When ScYTa2O8 in P2 is calculated with DFT (r2SCAN), the static k value is 22.1.
When InAlO3 in R3m is calculated with SevenNet-0+D3(BJ) (machine-learned potential), the average volume per atom is 11.1 Å³ per atom.
When CaYIrRh3 in No. 160 (applied [0001]–[1-100] shear of +3.6%) is calculated with hybrid DFT (HSE06), the DOS within ~0.2 eV of EF is 0.576 states/eV per atom, the strain-induced change in total energy is 4.039 meV per atom and the shearing stress (τ) is 2.000 GPa.
We ran rVV10 on Hf2TaSe3Te3 in No. 156 (ε_biax = -4.5% in the (0001) plane, all other strains zero) and found that its strain-induced change in total energy is 42.90 meV per atom and its average in-plane stress (σxx + σyy)/2 (tensile > 0) is -6.026 GPa.
We ran DFT (PBEsol) on BeS in P42/mnm (+3% biaxial strain in the (001) plane) and found that its average volume per atom is 15.6 Å³ per atom.
When PbLa2TiO6 in R-3 is calculated with SevenNet-0 (machine-learned potential), the lowest Γ-point phonon frequency excluding acoustic modes (imaginary reported as negative) is 69.17 1/cm.
When Al4PNSb2 in No. 38 is calculated with DFT (r2SCAN), the lowest Γ-point phonon frequency excluding acoustic modes (imaginary reported as negative) is 50.20 1/cm.
When Bi3AsSe3Te3 in No. 160 is calculated with PET-MAD-S 1.6+D3(BJ) (machine-learned potential) (remark: without LO-TO splitting), the ω_max(Γ) is 198 1/cm.
When RbTlIn2Cl4 in No. 10 is calculated with hybrid DFT (HSE06), the theoretical band-gap energy is 2.91 eV.
When Mg2GeO4 in No. 74 (uniaxial [001] strain of +1%) is calculated with rigid-ion Morse (force field), the average volume per atom is 10.6 Å³ per atom. Measurements on unstrained Mg2GeO4 (Fd-3m) find a volume of 10.01 Å³/atom (diffraction).
We ran DFT (PBEsol) on RbKNaSb in No. 216 and found that its average volume per atom is 33.7 Å³ per atom.
When HfZrN2O in No. 107 (uniaxial [110] strain of +1%) is calculated with BEEF-vdW, the strain-induced change in total energy is 1.156 meV per atom and the uniaxial stress (+ tensile, − compressive) is 2.228 GPa.
We ran PET-OMat-S (machine-learned potential) on LiCu2VSe2S2 in P2 and found that its max. Γ phonon freq. (computed cell) is 451.5 1/cm and its energy of mixing ΔE_mix (reference states: LiCu2VSe4 and LiCu2VS4, both in space group P-42m) is -3.586 meV per atom.
When In4BPAs4 in No. 44 is calculated with PET-OMat-S (machine-learned potential), the formation energy is 0.01 eV per atom.
We ran MACE-MPA-0 (machine-learned potential) on SrB2SiO6 in No. 148 and found that its stiffness matrix element C44 is 43.83 GPa, its VRH Poisson's ratio is 0.281, its longitudinal sound velocity vl (polycrystalline) is 7.744 km s⁻¹, its shear sound speed (polycrystalline) is 4.270 km s⁻¹ and its Debye temperature derived from elastic moduli is 649.0 K.
When Mg2ZnCd3Se4Te2 in No. 1 is calculated with vdW-DF-cx (remark: doubtful), the directional harmonic mean hole mass ⟨1/mh*⟩⁻¹ is 0.291 m₀.
We ran hybrid DFT (HSE06) on LuBiV2O8 in No. 82 and found that its CBM effective mass is 2.05 m₀.
When Pb2Ge3 in R-3m is calculated with DFT (PBEsol), the average volume per atom is 28.5 Å³ per atom.
We ran r2SCAN+SOC on Mg4Au3Ga in No. 123 and found that its formation energy is -0.50 eV per atom.
We ran DFT (r2SCAN) on HfSnO4 in No. 65 (biaxially strained by +0.5% in the (001) plane) and found that its strain-induced change in total energy is 0.594 meV per atom and its average in-plane stress (σxx + σyy)/2 (tensile > 0) is 1.839 GPa.
We ran DFT (r2SCAN) on Sn5GeSi3C3 in No. 8 and found that its density is 5.296 g/cm^3, its mean NN distance is 2.228 angstrom, its a-axis lattice constant is 6.672 angstrom, its b lattice parameter is 11.55 angstrom, its lattice parameter c is 6.770 angstrom and its interaxial angle β in the conventional cell is 109.1 deg.
When Ca2SnTe3 in Immm (-1% uniaxial strain along [010]) is calculated with HISS+SOC, the theoretical minimum direct band gap is 1.613 eV.
We ran PBEsol on HSE06 bands+SOC on Ga3AlN4 in No. 38 (uniaxial [001] strain of +3%) and found that its direction-averaged μe at room temperature is 1632 cm² V⁻¹ s⁻¹, its electron mobility parallel to the applied stress at room temperature is 1606 cm² V⁻¹ s⁻¹, its average electron mobility perpendicular to the stress at room temperature is 1645 cm² V⁻¹ s⁻¹, its hole mobility at room temperature averaged over x, y and z is 115.7 cm² V⁻¹ s⁻¹, its μh along the stress axis at room temperature is 81.63 cm² V⁻¹ s⁻¹ and its mean hole mobility transverse to the applied stress at room temperature is 132.7 cm² V⁻¹ s⁻¹. In experiments on Al0.25Ga0.75N (alloy, amorphous), the electron mobility is 63.1 cm²/(V s) (film, 4.6e+10 carriers per cm³, Hall mobility, undoped, pulsed laser deposited).
We ran GFN1-xTB (tight binding) on AlGa3NAs3 in Pm and found that its average volume per atom is 20.2 Å³ per atom.